DFT results

We ran r2SCAN+U on B5 Ce1 O10 Zn1 [P21/c] and found that its net magnetic moment is 0.06 μB/atom. When Ni15 Sn4 Zn1 [P4/mmm] is calculated with r²SCAN, the net magnetic moment is 0.12 μB/atom. We ran r2SCAN+U on CuUO4 [P21/c] and found that its net magnetic moment is 0.00 μB/atom. We ran r2SCAN+rVV10 on Au2 Np1 Rb1 Sb2 [P-3m1] and found that its net magnetic moment is 0.68 μB/atom. When Cl6 Mn1 Pb1 Tl2 [P-1] is calculated with r2SCAN+U+rVV10, the net magnetic moment is 0.00 μB/atom. In the lab, Al1 Co4 Y1 (alloy, P6/mmm) shows a saturation moment per atom of 0.7 μB (4 K, magnetisation to 9 T). We ran r²SCAN on Al1 Co4 Y1 [P-6m2] and found that its net magnetic moment is 0.91 μB/atom. When I3 O1 W1 [P42/mnm] is calculated with r2SCAN+U+rVV10, the net magnetic moment is 0.00 μB/atom. We ran r²SCAN on Na3Cr2PaSe6 [C2/m] and found that its net magnetic moment is 0.67 μB/atom. We ran r²SCAN on Hf2 Mn9 Zr1 [R-3m] and found that its net magnetic moment is 0.00 μB/atom. When NaGdAs2O7 [C2] is calculated with r²SCAN, the net magnetic moment is 0.64 μB/atom. We ran r²SCAN on Co2 Fe1 Pt5 [Pbam] and found that its net magnetic moment is 1.14 μB/atom. We ran r2SCAN+U on B3 Bi1 Ni1 O7 [Aem2] and found that its net magnetic moment is 0.00 μB/atom.